{"formula": "NiAs-type MoN", "xc": "PBE", "bulk modulus [GPa]": 337, "measured": "MoN (hexagonal delta, P63mc): bulk modulus = 335 GPa (powder, synchrotron XRD in diamond-anvil cell)"}
{"formula": "TiC", "sg": "Immm, No. 71", "case": "in the TiB lattice", "xc": "PW91", "calculated band gap [eV]": 0.0}